First-principles data

Task: estimate the DFT (LDA) result for the (100) face of Ti2IrSi2 (titanium iridium silicide) (space group P4/mbm, No. 127) (t_film = 9.1 Å).
Answer: work function Φ 4.4 eV

Q: What does HISS+SOC give for ZnCd5Se4Te2 (space group Cm, No. 8)?
A: The calculated largest spacing between adjacent energy levels near the Fermi level is 1.505 eV and the calculated energy separation between the highest filled and lowest empty states is 1.505 eV.

Task: estimate the DSH result for NaAuCo2O4 (sodium gold cobalt oxide) (space group C2/m, No. 12) (remark: doubtful: the k-points may have missed a band edge, or a crossing of bands).
Answer: calculated band gap 3.6 eV

Task: estimate the DFT (r2SCAN) result for TaNb7N8 (tantalum niobium nitride) (space group P-6m2, No. 187).
Answer: cell volume per atom 11 Å³ per atom

Q: What does DFT (PBEsol) give for a Cu-for-Co substitution (CuCo) in Co-Ni-Ga compound Co2NiGa3 (space group P4/mmm, No. 123) (on 1 of 8 sublattice sites)?
A: The electronic density of states near the Fermi level (within about 0.4 eV) is 0.564 states/eV per atom.

Task: estimate the DFT (r2SCAN) result for the (10-10) face of Sr-Pd-Sn-Bi compound Sr3PdSn3Bi2 (space group P-62m, No. 189) (t_film = 21.2 Å).
Answer: electronic density of states near the Fermi level (within about 0.2 eV) 0.375 states/eV per atom

Q: What does LMBJ give for Hf substituting for Sr in Sr2SnO4 (space group Cmce) (1 in 8)?
A: The calculated largest spacing between adjacent energy levels near the Fermi level is 3.151 eV and the calculated energy separation between the highest filled and lowest empty states is 3.151 eV.
Experiment gives undoped Sr2SnO4 (Cmce) an optical gap of 4.6 eV (roughly, at an unstated temperature, by optical absorption).

Task: estimate the PET-OMAD-S (machine-learned potential) result for the Nb-Rh-Al compound NbRhAl2 (space group P4/mmm, No. 123).
Answer: lowest optical phonon frequency at Γ (imaginary shown as negative) 139.2 cm⁻¹